crystal  space group  system  functional  remark  result  experiment
K2InBiBr6  R3  indium-site zinc, 1 in 4  DFT-PBEsol  -  calculated widest DOS gap near the Fermi level EF 0.784 eV; calculated energy gap between occupied and unoccupied states 0.000 eV  -
SnBi4S7  P-3m1  As substituting for S (site 2 of 4), 1 in 21  r²SCAN0  -  calculated widest DOS gap near the Fermi level EF 1.017 eV; calculated energy gap between occupied and unoccupied states 1.017 eV; net μ_spin per cell 1 μB; maximum atom-resolved spin moment 0.212 μB  -
wurtzite indium arsenide  P63mc  indium-site tantalum, 1 in 18  HSE12  doubtful: a hybrid seldom loses a moment, so this one has probably kept a false state from its start  calculated widest DOS gap near the Fermi level EF 0.804 eV; net μ_spin per cell 0.000 μB; maximum atom-resolved spin moment 0.000 μB  InAs (wurtzite, P63mc): band gap 0.48 eV (nanostructure, 10 K, polarized photocurrent spectroscopy)
Sb2Se2Te  R3m  antimony-site magnesium (next to 3 Se and 3 Te), 1 in 14  HSE06+D3(BJ)  -  calculated widest DOS gap near the Fermi level EF 0.546 eV; calculated energy gap between occupied and unoccupied states 0.000 eV  -
In6AlSb7  P1  indium-site magnesium (site 3 of 3), 1 in 12  DFT-HSE06  -  calculated widest DOS gap near the Fermi level EF 0.646 eV; calculated energy gap between occupied and unoccupied states 0.000 eV  -
P2WO8  -  phosphorus-site nitrogen in a sheet, 1 in 6  HISS  -  calculated widest DOS gap near the Fermi level EF 3.554 eV; calculated energy gap between occupied and unoccupied states 3.554 eV  -
hexagonal GeSb4Te7  P-3m1  -  HISS  -  calculated widest DOS gap near the Fermi level EF 0.646 eV; calculated energy gap between occupied and unoccupied states 0.646 eV  GeSb4Te7 (amorphous): optical gap 0.5 eV (film, optical transmission)
cinnabar (mercury sulfide)  -  mercury-site gold, 1 in 12  rev-vdW-DF2  -  calculated widest DOS gap near the Fermi level EF 0.723 eV; calculated energy gap between occupied and unoccupied states 0.000 eV  undoped HgS (α (cinnabar), P3121): band gap 2.03 eV (298 K, direct)